DFT results

formula  symmetry  system  experiment  functional  cell volume per atom [Å^3/atom]
h-BN  -  -0.75% biaxial strain in the (0001) plane  unstrained BN (P63/mmc): volume = 9.04 Å³/atom (diffraction)  LDA  8.6
HfZrSi2O8  I-4m2  +1.2% uniaxial strain along [100]  -  PBE  11.2
SnSi7Ge8  Pm  -2% biaxial strain in the (100) plane  -  PET-OMat-S (machine-learned potential)  22.2
Rb3TiF7 (rubidium titanium fluoride)  P4/mbm  -0.5% biaxial strain in the (001) plane  unstrained Rb3TiF7 (P4/mbm): volume = 18.28 Å³/atom (diffraction)  SevenNet-l3i5 (machine-learned potential)  18.8
W-Pt compound WPt  P4/mmm  -  -  EAM (force field)  16.6
FePtPd2Ni4  Pmm2  -  -  PET-OMat-S (machine-learned potential)  12.8
rutile VO2  -  at 2.5 GPa  VO2 (P42/mnm) at ambient pressure: volume = 9.77 Å³/atom (diffraction)  r2SCAN  9.6
marcasite-type RuSb2  -  -2% biaxial strain in the (001) plane  unstrained RuSb2 (Pnnm): volume = 21.05 Å³/atom (diffraction)  PET-OMat-S+D3(BJ) (machine-learned potential)  20.4
rock-salt ZrN  Fm-3m  -  volume = 11.99 Å³/atom (diffraction)  LDA  11.6
Ga2SeS  P3m1  +2% uniaxial strain along [1-100]  -  PBE+D3(BJ)  23.3
W  -  -  volume = 15.85 Å³/atom (298 K, diffraction)  PBEsol  15.7
Nb8CN7  C2/m  -  -  PET-OMAD-S (machine-learned potential)  10.5